Task: estimate the r2SCAN meta-GGA result for a neutral Si vacancy defect (VSi) in fluorite-type CoSi₂ (24 atoms per supercell).
Answer: density of states within about 0.4 eV of the Fermi level 0.407 states/eV per atom

Q: What does DFT (PBE) give for the (11-20) surface of In2GaAlN4 in P3m1 (6.7 Å film)?
A: The mean distance to the nearest neighbour is 1.939 Å, the distance between the film's outermost nuclei is 5.420 Å and the shortest distance between two atoms is 1.815 Å.

Task: estimate the LAK result for tetragonal perovskite SrHfO₃ (remark: doubtful: it includes the strain energy of another functional's geometry).
Answer: formation energy -3.8 eV/atom
When SrHfO3 (Pnma) is measured, the formation enthalpy is -1784 kJ/mol (298 K, Kubaschewski's thermochemical tables).

Task: estimate the r²SCAN+rVV10 result for a sheet of 1T-CrTe2 in P-3m1 (1 layer).
Answer: magnetic moment 0.8 μB/atom

Task: estimate the DFT (PBE) result for Ag₂NiSn in P4/nmm (remark: doubtful: it includes the strain energy of another functional's geometry).
Answer: formation energy 0.0 eV/atom

Q: What does HSE03 give for Pb₅S₂Se₂Te in R3̄m?
A: The calculated smallest direct gap is 0.643 eV.

Task: estimate the DFT (PBE) result for ordered CrAs₀.₅Sb₀.₅ in P6̄m2.
Answer: magnetic moment 1.3 μB/atom

Q: What does DFT (PBE) give for TaN (101̄0) in P6̄2m (t_film = 15.0 Å)?
A: The work function is 3.4 eV.
In the lab, TaN (phase not stated) shows a work function of 4.3 eV (film, approximate, gate metal).

Q: What does PET-OMAD-S (machine-learned potential) give for TiSnS4 in Imma?
A: The volume is 21 Å³/atom.

Task: estimate the SevenNet-0+D3(BJ) (machine-learned potential) result for a neutral Te vacancy defect (VTe) in ReSTe in I4̄m2 (24-atom supercell, elemental reference states).
Answer: formation energy 1.8 eV

Task: estimate the DFT (PBEsol) result for a neutral Nb vacancy defect (VNb) in TiNbGe₄ in F222 (36-atom supercell, elemental reference states).
Answer: formation energy 2.7 eV

Q: What does DFT (PBEsol) give for a neutral Cs vacancy (site 1 of 3) in Cs5RbCl6 in P-3m1 (36-atom cell, from the pure elements)?
A: The formation energy is 5.3 eV.

Q: What does PBE+D3(BJ) give for an atomically thin sheet of MoReS₄ in C2/m (1L nanosheet)?
A: The mean distance to the nearest neighbour is 2.391 Å, the height between the outermost atoms is 3.303 Å, the lattice constant a is 3.102 Å and the lattice constant b is 5.493 Å.

Q: What does DFT (PBE) give for NiCuAl in P3m1?
A: The density of states within about 0.2 eV of the Fermi level is 0.546 states/eV per atom and the mean Fermi velocity is 4.822 10⁵ m/s.

Task: estimate the DFT (PBEsol) result for a neutral Sr vacancy defect (VSr) in Sr₂RuNbO₆ in I4/m (30 atoms per supercell).
Answer: mean outward shift of the defect site's first shell of neighbours 0.038 Å and largest shift of a host atom 0.262 Å

Task: estimate the DFT (PBEsol) result for ordered Cd₀.₂Zn₀.₈S (112̄0) in R3m (t_film = 5.8 Å).
Answer: calculated smallest direct gap 2.230 eV
Measurements on Cd0.2Zn0.8S (alloy, F-43m) find a band gap of 3.25 eV (film, 190 nm, optical absorption).

Task: estimate the DFT (PBEsol) result for WRuO₄ (001) in P4̄2₁m (t_film = 17.0 Å).
Answer: mean distance to the nearest neighbour 1.898 Å, distance between the film's outermost nuclei 16.13 Å and shortest distance between two atoms 1.818 Å

Task: estimate the PBE+D3(BJ) result for an atomically thin sheet of 3R-WS₂ in R3m (N = 4 layers).
Answer: electron effective mass 0.62 m_e

Task: estimate the DFT (PBEsol) result for m-HfO₂.
Answer: lattice constant a 5.098 Å, lattice constant b 5.174 Å and lattice constant c 5.265 Å
Measurements on it find a = 5.117, b = 5.175, c = 5.291 Å (on the paper's own axes).

Task: estimate the PBE0 result for CaF₂ in Fm3̄m.
Answer: calculated widest gap near the Fermi level 10.15 eV and calculated gap between filled and empty levels 10.15 eV
In experiments on CaF2 (Fm-3m), the band gap is 12.2 eV.

Task: estimate the rev-vdW-DF2 result for CrNbS2Se2 in P2/m.
Answer: volume 20 Å³/atom

Task: estimate the r2SCAN meta-GGA result for W₃Ge₂Si₄ in C2/m (remark: doubtful: it includes the strain energy of another functional's geometry).
Answer: formation energy -0.1 eV/atom

Q: What does revPBE give for a S atom occupying a N lattice site (SN) in anti-NiAs-type NbN (substituted fraction x = 1/18)?
A: The density of states within about 0.4 eV of the Fermi level is 0.232 states/eV per atom.

Q: What does MACE-MPA-0 (machine-learned potential) give for Al₆N₄AsP in Cm?
A: The longitudinal speed of sound in a polycrystal is 8.419 km/s, the transverse speed of sound in a polycrystal is 4.542 km/s and the elastic Debye temperature is 635.0 K.